First-principles data

According to AM05, a two-dimensional crystal of carbon (under an in-plane biaxial strain of -0.8%) has a lowest optical phonon frequency at Γ (imaginary shown as negative) of 811.5 cm⁻¹.

At the DFT (r2SCAN) level, NaMnSi2O6 (C2/c) shows a largest atomic spin magnetic moment of 3.750 μ_B.

At the DFT (r2SCAN) level, ordered WGe0.25Si1.75 (#38) shows an E_form of -0.2 eV atom⁻¹.

At the DFT (r2SCAN) level, zinc-blende ZnS (F-43m) shows a ΔE (vs. P63mc phase) of -1.27 meV atom⁻¹.

According to PET-OMAD-S (machine-learned potential), Cd2PbSeTe2 (#44) has a cell volume per atom of 36 Å³/atom.

At the DFT (r2SCAN) level, Si2GeO6 (#21) ((010) plane strained biaxially by +1%) shows an electron effective mass m* of 0.53 m_e.

At the DFT (LDA) level, tetragonal PdBi2 shows a cell volume per atom of 24 Å³/atom. As measured, it has a volume of 24.46 Å³/atom (diffraction).

According to rev-vdW-DF2, perovskite-type rubidium niobate (#38) (under uniaxial strain of -2.4% in the [001] direction) has a strain energy of 3.282 meV atom⁻¹ and a uniaxial stress (tension positive) of -3.339 GPa.

At the PET-MAD-S 1.6 (machine-learned potential) level, InAuS2 (#156) shows a GH of 9.57 GPa, a Young's modulus (Voigt–Reuss–Hill average) of 26.93 GPa, a C11 of 92.73 GPa, a C12 of 71.24 GPa, a C13 of 15.53 GPa and a C33 of 69.00 GPa.

At the DFT (PBEsol) level, Sn (Cmcm) shows a volumetric mass density of 5.233 g/cm^3, a mean distance to the closest neighbouring atom of 2.818 angstrom, a lattice constant a of 4.621 angstrom, a unit-cell edge length b of 12.84 angstrom, a unit cell dimension c of 15.24 angstrom and a mean bond length between the Sn site and its 4 nearest neighbours of 2.837 angstrom. Experimentally, Sn (A5, I41/amd) has a density of 7.3 g/cm³ (298 K).

At the DFT (PBEsol) level, ordered AlSb0.5P0.5 (#160) shows a volumetric mass density of 3.484 g/cm^3, a mean distance to the closest neighbouring atom of 2.450 angstrom, a lattice constant a of 4.106 angstrom, a unit cell dimension c of 20.24 angstrom and a mean bond length between the Sb site and its 4 nearest neighbours of 2.607 angstrom.

At the PET-OMAD-S (machine-learned potential) level, CrB-type NiZr ((001) plane strained biaxially by -2.4%) shows a strain energy of 7.808 meV atom⁻¹ and an average in-plane stress (tensile positive) of -3.274 GPa.